First-principles data

Crystal, Symmetry, System, measured, Theory, Result
InSiS3, "R-3, No. 148", -, -, r²SCAN+rVV10, ρ_calc 3.65 g cm⁻³; formation energy ΔE_cp relative to the most competing phases -4 meV per atom; atomisation energy per atom 4.08 eV atom⁻¹
Sr2NbO4, I4/mmm, -, -, "r²SCAN+rVV10, from the optical spectrum", conduction-electron plasma energy 3.00 eV
ordered W0.5Mo0.5B, "Amm2, No. 38", -, -, DFT (r2SCAN), shear modulus G 209 GPa; Young's modulus 522 GPa
zinc-blende ZnSe, F-43m, -, volume = 22.76 Å³/atom (diffraction), DFT (r2SCAN), atomic volume 22.7 Å³/atom
CdTeI, "C2/m, No. 12", -, -, DFT (r2SCAN), atomic volume 39.0 Å³/atom
sodium ditungstate, "P-1, No. 2", -, -, r²SCAN+rVV10, ρ_calc 6.07 g cm⁻³; formation energy ΔE_cp relative to the most competing phases 5 meV per atom; atomisation energy per atom 5.88 eV atom⁻¹
Ca3SnF2, Pnma, -, -, DFT (r2SCAN), formation energy -2.50 eV atom⁻¹
Sc4O5, I4/m, -, -, "Meep, on r²SCAN", WGP extinction ratio at 365 nm 1.1 dB; wire grid polarizer transmission (365 nm) 81 %
Mn3Co8Si5, Pm-3m, (110) surface, -, DFT (r2SCAN), surface formation energy 2.22 J/m^2
Ge2Te3, "Cc, No. 9", -, -, r²SCAN+rVV10, atomic volume 32.4 Å³/atom
CdSb2F8, "C2/m, No. 12", -, -, hybrid DFT (HSE06), theoretical band gap 5.42 eV
Ca2BiF, "Cmcm, No. 63", "temperature: 300, grain: 20", -, Boltzmann equation in the hybrid HSE06, average fractional linewidth Γ/ω at room temperature from the HSE06 phonon BTE 9.53 %
BaAu3Ga4, "P4/mmm, No. 123", -, -, DFT (r2SCAN), net spin moment 0.00 μB per atom
AgMg2InTe4, "I-42m, No. 121", -, -, r²SCAN+rVV10, atomic volume 33.6 Å³/atom
gallium(III) nitride, -, -, -, DFT (PBEsol), piezoelectric coefficient e_33 along the direction of its maximum 0.77 C/m2; highest longitudinal piezoelectric charge constant 2.7 pC/N; highest longitudinal piezoelectric g constant 26.8 mV m/N; largest shear component of the piezoelectric tensor d_ij 4.0 pC/N; hydrostatic piezoelectric coefficient d_h 0.2 pC/N; maximum electromechanical coupling coefficient k_t² 1.6 %
TaNbB, "Cmcm, No. 63", (170) slab, -, r²SCAN+rVV10, surface formation energy 3.43 J/m^2
Mg3Si4O10(O2), "Cc, No. 9", -, -, r²SCAN+rVV10, B_0 71 GPa
ordered TeBr0.5Cl0.5, "C2/m, No. 12", -, -, r²SCAN+rVV10, B_0 17 GPa
ZrVO4, "I4_1/a, No. 88", -, -, r²SCAN+U, ρ_calc 5.35 g cm⁻³; formation energy ΔE_cp relative to the most competing phases 29 meV per atom
SrPd2Ga2, "P4/nmm, No. 129", -, -, DFT (r2SCAN), "r2SCAN Fermi-surface spread of the superconducting gap Δ_k, including any spin-orbit correction 58 %; r2SCAN London penetration depth λ_L in the clean limit, including any SOC correction 50 nm; clean-limit coherence length (r2SCAN, with any SOC correction) 386 nm; electron–phonon coupling constant times mean square phonon energy (r2SCAN, including any spin–orbit correction) 77 meV²; r2SCAN logarithmically averaged phonon energy ħω_log, with the spin-orbit coupling correction if any 7.3 meV"
Hf2InC MAX phase, P63/mmc, -, -, DFT (r2SCAN), atomic volume 17.6 Å³/atom
Na2Er2B2SeO10, P21/c, (102) surface, -, DFT (r2SCAN), surface formation energy 0.92 J/m^2
TiSe3, P21/m, -, -, vdW-DF-cx, net spin moment 0.00 μB per atom
Sc4AsS3, "Cmmm, No. 65", spin-orbit: if heavy, -, DFT (r2SCAN), "r2SCAN electron-phonon resistivity at room temperature in the lowest-resistivity direction, including any SOC correction 26.83 μΩ·cm; resistivity along the most resistive direction divided by that along the least resistive (r²SCAN, any spin-orbit correction included) 1.03; phonon-limited resistivity at 77 K from the Ziman formula (r2SCAN, including any spin-orbit correction) 3.62 μΩ·cm; phonon-limited TCR at room temperature (r2SCAN, including any SOC correction) 0.372 % per K; electron transport relaxation time τ_tr at room temperature (Drude model, r2SCAN, incl. any SOC correction) 6.5 fs; Drude plasma frequency calculated with r2SCAN 5.28 eV"